BLYP predicts that orthorhombic CuCN2 in Cmcm (remark: doubtful: it includes the strain energy of another functional's geometry) has an E_form of 0.36 eV per atom.

hybrid DFT (HSE06) predicts that tetragonal La2Rh4NiPdB2 in I4/mmm has a V/N of 15.1 Å3/atom.

DFT-PBEsol predicts that orthorhombic Ti3Au2NiInAl2 in Amm2 (remark: without LO-TO splitting) has a highest phonon wavenumber at q = 0 (without LO–TO splitting) of 311 cm⁻¹.

MACE-MPA-0 (machine-learned potential) predicts that trigonal LiTiTe2 in P-3m1 has an E_form of -0.85 eV per atom.

GW (G₀W₀@HSE06) gives monoclinic C2HgN2Te2 in P21/c a calculated band gap E_g of 3.58 eV.

In experiments on GeP (C2/m), the volume is 20.75 Å³/atom (90 K, diffraction). HISS predicts that tetragonal GeP has a V/N of 17.4 Å3/atom.

rVV10 predicts that NbSn2S6 in R-3 has a C33 of 33.48 GPa, a C44 of 9.94 GPa and a Poisson's ratio from the Hill-averaged bulk and shear moduli of 0.272.

PET-OMat-S (machine-learned potential) predicts that Hg3Zn3SeS3Te2 in Cm has a v_t (polycrystal) of 1.718 km s⁻¹ and a Θ_D (elastic) of 190.7 K.

DFT-PBEsol gives Hf3Au2 in I4/mmm (remark: without LO-TO splitting) a highest phonon wavenumber at q = 0 (without LO–TO splitting) of 151 cm⁻¹.

PET-MAD-S 1.6 (machine-learned potential) predicts that hexagonal Au2InGaO4 in P-6m2 has a bulk modulus B of 149 GPa.

hybrid DFT (HSE06) predicts that orthorhombic K2Li4AsSb in Pmm2 has a calculated band gap E_g of 1.39 eV.

PET-OMat-S (machine-learned potential) gives monoclinic KYSeS in C2/m a bulk modulus B of 38 GPa.